With rev-vdW-DF2, we obtain for MoTaS2Se2 (P-6m2) (-0.8% biaxial strain in the (0001) plane) a V/N of 19.6 Å3/atom.

With HSE06 hybrid DFT, we obtain for Ga3AlP2SbAs (P1) (at 4 GPa) a V/N of 21.9 Å3/atom.

With SCAN+rVV10, we obtain for LaFBr$_{2}$ (No. 160) a V/N of 26.7 Å3/atom.

Calculations on Mg$_{4}$Na$_{2}$KCsP$_{4}$ (No. 107) with DFT (PBEsol) yield a V/N of 24.8 Å3/atom.

With DFT (PBEsol), we obtain for GaAlNp (No. 194) a V/N of 17.9 Å3/atom.

Calculations on La$_{3}$Se$_{4}$ (No. 166) with r2SCAN+rVV10 yield a V/N of 31.5 Å3/atom. Measurements on La3Se4 (I-43d) find a volume of 26.45 Å³/atom (diffraction).

Calculations on ordered ZnS$_{0.6}$Se$_{0.4}$ (No. 160) (-1.5% uniaxial strain parallel to [0001]) with Stillinger-Weber (force field) yield a V/N of 20.9 Å3/atom.

Calculations on Tl$_{2}$TaTi$_{3}$C$_{2}$ (No. 156) with PET-MAD-S 1.6 (machine-learned potential) yield a V/N of 15.4 Å3/atom.

Calculations on ordered Cd$_{0.375}$Hg$_{0.625}$Te (No. 160) with r2SCAN meta-GGA yield a V/N of 35.5 Å3/atom.

With DFT (PBEsol), we obtain for Sn$_{2}$InCo$_{4}$Sb (No. 139) a V/N of 16.6 Å3/atom.

Calculations on CoMnV$_{6}$ (No. 65) (+1.5% equibiaxial strain in (010)) with r2SCAN meta-GGA yield a V/N of 12.5 Å3/atom.

Calculations on CuPd$_{2}$Ir$_{3}$ (No. 164) (pressure: 3 GPa) with MACE-MPA-0 (machine-learned potential) yield a V/N of 14.0 Å3/atom.